Calculated properties

At the DFT-PBEsol level, tetragonal BaCa2PSb (P4mm) shows a bulk modulus B_0 of 28 GPa. According to DFT-HSE06, orthorhombic LaTiNi2 intermetallic (Amm2) (using the LaScNi2 cell parameters) has a calculated VBM–CBM gap of 0.0 eV. At the DFT-r2SCAN level, monoclinic CsBeBrCl2 (Cc) shows a cell volume per atom of 31 Å³ per atom. At the TM level, TaGe2 (P6222) shows a cell volume per atom of 16 Å³ per atom. In experiments on it, the volume is 15.79 Å³/atom (diffraction). According to LAK, tetragonal Co2MnAl intermetallic (P4/mmm) has a mean density of states in a window of roughly ±0.2 eV centred on E_F of 0.592 states/eV per atom, an avg. Fermi velocity v_F of 2.346 10⁵ m/s, a spin polarization ratio near the Fermi energy of 12.54 % and a maximum spin magnetic moment on a single atom of 3.082 μB. At the GFN1-xTB (tight binding) level, 2H-niobium disulfide (biaxially strained by +1.2% in the (0001) plane) (remark: doubtful: it relaxed to a cell whose proportions differ from the given one's by over 8%; without LO-TO splitting) shows a highest-frequency Γ mode without LO–TO splitting of 339 cm-1. Experimentally, unstrained NbS2 (3-layer polytype, R3m) has a highest zone-centre phonon of 450 cm⁻¹ (Raman spectroscopy). At the MACE-MPA-0 (machine-learned potential) level, TaNiCo2Cu2 (Imm2) shows a transverse elastic wave velocity in the polycrystal of 2.658 km s⁻¹ and a Debye characteristic temperature from elastic data of 385.0 K. According to DFT-HSE06, tetragonal Rb2MoF4Br2 (I4/mmm) has an E_form of -2.3 eV/atom. According to RPA@PBEsol, YCo2P2 (I4/mmm) (remark: doubtful: it includes the strain energy of another functional's geometry) has an E_form of -1.0 eV/atom. According to DFT (LDA), orthorhombic Zr6Ta3Ir2Rh intermetallic (Cmmm) (+2.25% (100) biaxial strain, out-of-plane dimension fixed) has a mean density of states in a window of roughly ±0.4 eV centred on E_F of 0.941 states/eV per atom. According to DFT (LDA), h-boron nitride (at 2 GPa) has a calculated VBM–CBM gap of 4.0 eV. In the lab, BN (hexagonal, P63/mmc) at ambient pressure shows a band gap of 6.5 eV (approximate). According to PET-OMat-S (machine-learned potential), Si (P21/m) has a cell volume per atom of 21 Å³ per atom. Experimentally, Si (Fd-3m) has a volume of 20.02 Å³/atom (diffraction).